Computed values

When AuCuPb4Sn4 (C2) (-1% biaxial strain in the (001) plane) is calculated with PBE, the volume is 27.1 Å³ per atom.
We ran PBEsol on ZrHfO4 (P-4m2) and found that its computed smallest direct gap is 4.347 eV.
When a two-dimensional (2D) nanosheet of cadmium bromide (+0.75% in-plane biaxial strain) is calculated with r²SCAN (remark: without LO-TO splitting), the highest zone-center phonon frequency is 177 cm⁻¹.
We ran PBEsol on AlGa2P2As (P3m1) (+1% uniaxial strain parallel to [1-100]) and found that its lattice constant a is 3.929 Å, its lattice constant c is 9.550 Å, its density is 3.972 g/cm³, its mean distance to the nearest neighbour is 2.374 Å, its shortest distance from Ga to its first shell of neighbours is 2.357 Å and its longest distance from Ga to its first shell of neighbours is 2.449 Å.
When a two-dimensional (2D) nanosheet of yttrium sulfide (cell parameters taken from Y2Se3) is calculated with PBE, the electron affinity is 4.27 eV.
We ran rev-vdW-DF2 on ordered W0.25Mo0.75Te2 (P-6m2) (+1% uniaxial strain parallel to [0001]) and found that its volume is 25.6 Å³ per atom.
We ran PBE on TiMn2 (P63/mmc) and found that its lattice constant a is 4.729 Å, its lattice constant c is 7.808 Å, its density is 6.928 g/cm³, its mean distance to the nearest neighbour is 2.469 Å, its shortest distance from Ti to its first shell of neighbours is 2.774 Å and its longest distance from Ti to its first shell of neighbours is 2.920 Å. In the lab, TiMn2 (P63/mmc) shows a = 4.833, c = 7.938 Å (diffraction).
When InSc3Y2N6 (Cm) (-3.6% (001) biaxial strain, out-of-plane dimension fixed) is calculated with PBE, the mean electron effective mass is 0.24 electron masses.
When In4Te2SeS (P3m1) is calculated with SCAN (remark: doubtful: the gap is so narrow that the bands may be inverted), the mean electron effective mass is 0.07 electron masses.
We ran SevenNet-0 (machine-learned potential) on TaTi3Hf2N6 (Cm) and found that its lowest optical phonon at the zone centre (negative if imaginary) is 73.40 cm⁻¹.
When indium sulfide (R-3) is calculated with PBE, the lowest optical phonon at the zone centre (negative if imaginary) is 57.50 cm⁻¹.
When cesium lead iodide (I4/mcm) is calculated with LDA, the volume is 44.6 Å³ per atom. When CsPbI3 (Pnma) is measured, the volume is 44.39 Å³/atom (293 K, diffraction).
When ordered GaP0.2As0.8 (R3m) (-1% (0001) biaxial strain) is calculated with PBE, the strain normal to the (0001) plane is 0.419 %.
We ran rigid-ion Morse (force field) on ordered Zr0.5Ti0.5O2 (P-4m2) (at p = 6 GPa) (remark: without LO-TO splitting) and found that its highest zone-center phonon frequency is 928 cm⁻¹. Measurements on Zr0.5Ti0.5O2 (alloy, Pbcn) at ambient pressure find a highest zone-centre phonon of 799 cm⁻¹ (Raman spectroscopy).
When TiPt3Si4 (Pm) is calculated with PET-MAD-S 1.6 (machine-learned potential), the shear modulus (Hill average) is 62.34 GPa, the Young's modulus (Hill average) is 164.5 GPa, the Poisson's ratio (Hill average) is 0.320, the longitudinal speed of sound in a polycrystal is 4.808 km/s, the transverse speed of sound in a polycrystal is 2.476 km/s and the elastic Debye temperature is 333.1 K.
We ran PBE+U on FeTlPO4 (C2/c) and found that its net magnetic moment is 0.00 μB per atom.
When CuCaOS (Pmmm) is calculated with SCAN (remark: doubtful), the density of states within about 0.2 eV of the Fermi level is 0.212 states/eV per atom.
When ordered W0.25Mo0.75Se2 (Pmm2) (+0.75% (010) biaxial strain) is calculated with r2SCAN+rVV10, the volume is 21.0 Å³ per atom.
When Sc2YN3 (P-3m1) is calculated with PBE, the bulk modulus is 181 GPa.
When In2CdGeO6 (P-6m2) (at p = 5 GPa) is calculated with MACE-MPA-0 (machine-learned potential), the volume is 13.1 Å³ per atom.
We ran PBE on potassium lutetium sulfide (R-3m) (at p = 2 GPa) and found that its volume is 24.2 Å³ per atom. Experiment gives KLuS2 (R-3m) at ambient pressure a volume of 24.61 Å³/atom (301 K, diffraction).
We ran PBEsol on SrPt2As2 (P4/nmm) (remark: doubtful: the k-mesh, or the interpolation on it, may be too coarse) and found that its density of states within about 0.2 eV of the Fermi level is 0.625 states/eV per atom.
When palladium silicide (P6_3/mmc) is calculated with PBEsol, the formation energy is -0.58 eV per atom. Measurements on Pd2Si (P-62m) find a formation enthalpy of -240 kJ/mol (298 K).
When PdCoFeB (I-4) is calculated with PBE, the lattice constant a is 8.846 Å and the lattice constant c is 4.430 Å.
We ran WC on CuGaO2 (R3m) and found that its density of states within about 0.2 eV of the Fermi level is 0.371 states/eV per atom and its mean Fermi velocity is 1.751 10⁵ m/s.
We ran PBE on ordered Cs0.5Na0.5Cl (R-3m) and found that its hole mass (harmonic mean over directions) is 1.417 m_e, its shear modulus (Hill average) is 7.38 GPa, its Young's modulus (Hill average) is 19.20 GPa, its elastic constant C11 is 21.86 GPa and its elastic constant C12 is 11.81 GPa.
When NbAl (Cmme) is calculated with r²SCAN, the volume is 16.9 Å³ per atom.
When LiNaAs2Se4 (Cm) (+2% strain along [010], no Poisson relaxation) is calculated with PBEsol (remark: doubtful), the hole mass (harmonic mean over directions) is 0.568 m_e.
We ran PBEsol on Cu5Ni (P4/mmm) (+1% uniaxial strain parallel to [100]) and found that its density of states within about 0.2 eV of the Fermi level is 0.466 states/eV per atom, its energy relative to the unstrained cell is 0.550 meV/atom and its uniaxial stress, positive in tension is 1.511 GPa.
We ran r²SCAN on a two-dimensional (2D) nanosheet of indium monoselenide (+3% in-plane biaxial strain) (remark: without LO-TO splitting) and found that its highest zone-center phonon frequency is 217 cm⁻¹.
When AlRhMo3Nb3 (Pmm2) is calculated with PET-OMat-S (machine-learned potential), the lowest optical phonon at the zone centre (negative if imaginary) is 120.9 cm⁻¹.
When AgO4I (I-42m) (+1.6% (001) biaxial strain) is calculated with PBE+D3, the energy relative to the unstrained cell is 2.203 meV/atom and the mean in-plane stress, positive in tension is 1.282 GPa.